Simulation summary

Formula, Space group, System, experimental value, Functional, Theoretical energy band gap [eV]
scandium gallium aluminum nitride ScGaAl2N4, Cmmm, +0.75% uniaxial strain along [100], -, GLLB-SC, 4.1
NaLiAu2F8, C2/m, "+3.6% biaxial strain in the (001) plane, other dimensions held", -, PBE0, 5.4
MgCd3S2Se2, R3m, "+2% biaxial strain in the (0001) plane, other dimensions held", -, HSE, 1.0
Zn3CdSSe2Te, Cm, -, -, optB88-vdW, 0.8
TiAl3-type Pd3In, -, at 5 GPa, -, SCAN, 0.0
gallium phosphate (GaPO4), I-4, "+1.5% uniaxial strain along [110], other dimensions held", unstrained GaPO4 (P3121): band gap 7.1 eV, GGA-PBEsol, 4.8
NbVAu2, P4/mmm, "+1.5% biaxial strain in the (110) plane, other dimensions held", -, HSE, 0.0
Ca2Y4SO7, R3m, on the lattice of Ca2In4SO7, -, r2SCAN-L, 3.6
LaMoNAs, P4/nmm, on the lattice of LaRuNAs, -, r2SCAN+SOC, 0.0
palladium germanide Pd4Ge, P2/m, -, -, HSE, 0.0
intermetallic TaVNi6, Cmmm, -, -, WC, 0.0
cadmium zinc sulfide CdZn6S7, R3m, -, -, HSE, 2.8
Mg4Au3Ga, P4/mmm, -, -, r2SCAN+SOC, 0.0
GaSeBr, P21/m, on the lattice of GaSeCl, -, DD-RSH-CAM, 3.4
LaLuS3, Cmcm, -, -, LDA (VWN), 0.6
Be2CdZn3Te6, P3m1, +1.5% shear strain between [1-100] and [11-20], -, DD-PBE0+SOC, 1.8